PBE+D3(BJ) predicts that MgSnN2 in R3m has a volume of 14.1 A^3/atom. PBE+D3(BJ) gives W2S3Se in Cm a volume of 18.0 A^3/atom. rigid-ion Morse (force field) gives TiSi2O6 in C222 (ordered, space group P2, 67% unlike pairs) a volume of 15.5 A^3/atom. LDA predicts that Rb2SnBr4Cl2 in I4/mmm has a volume of 29.1 A^3/atom. rigid-ion Morse (force field) gives CrFe3O6 in R3 (biaxial ε_∥ = +2%, (0001) plane) a volume of 9.8 A^3/atom. PBEsol gives ordered Ga0.5Al0.5N in Cm (uniaxial strain ε = -0.5% along [010]) a volume of 10.9 A^3/atom. PBE predicts that NbZrTaO6 in P3m1 has a volume of 10.7 A^3/atom. PBEsol gives oP10-FeB4 (biaxial ε_∥ = +1.5%, (010) plane) a volume of 7.2 A^3/atom. In experiments on unstrained FeB4 (Pnnm), the volume is 7.28 Å³/atom (diffraction). SevenNet-l3i5 (machine-learned potential) predicts that Ru3NiGeSi3 in Pm has a volume of 13.7 A^3/atom. r²SCAN+D3(BJ) predicts that BeBrCl in Ima2 (uniaxial strain ε = +2% along [001]) has a volume of 24.4 A^3/atom. PET-MAD-S 1.6 (machine-learned potential) predicts that Mn3C in Cmcm (at 6 gigapascals) has a volume of 8.8 A^3/atom. Stillinger-Weber (force field) predicts that ZnHgTe2 in P-4m2 has a volume of 30.9 A^3/atom. PBEsol+D3 gives NaOH in Pbcm a volume of 9.1 A^3/atom. Experimentally, NaOH (P21/m) has a volume of 10.98 Å³/atom (diffraction). PBE gives CsMo2N6 in Fd-3m (at 7.5 gigapascals) a volume of 15.7 A^3/atom. MACE-MPA-0 (machine-learned potential) gives Cu4TiS4 in I-42m (at 10 gigapascals) a volume of 15.8 A^3/atom. SevenNet-0+D3(BJ) (machine-learned potential) gives BiSbSe3 in R3m (ordered, space group R3m, 50% unlike pairs) a volume of 27.3 A^3/atom. PBEsol predicts that NaZnHCl2 in Pmmm (at 5 GPa) has a volume of 15.3 A^3/atom. r2SCAN predicts that Re3Al in Cmcm has a volume of 14.7 A^3/atom. PBEsol gives LuMg3 in Pm-3m a volume of 23.8 A^3/atom. GFN1-xTB (tight binding) predicts that ordered AlP0.5As0.5 in R3m (uniaxial strain ε = +1.5% along [0001]) has a volume of 21.6 A^3/atom. LDA predicts that Pb2TiVS6 in Pmm2 (+1.6% biaxial strain in the (001) plane) has a volume of 21.0 A^3/atom. PBEsol predicts that Sn2SeTe in P4/mmm (+0.75% biaxial strain in the (100) plane) has a volume of 29.1 A^3/atom. AM05 gives ordered Al0.25Ga0.75N in P3m1 (uniaxial strain ε = -1.5% along [11-20]) a volume of 11.2 A^3/atom. PBE+D3(BJ) gives GeBi2I2 in R-3m (biaxial ε_∥ = -1.2%, (0001) plane) a volume of 33.0 A^3/atom.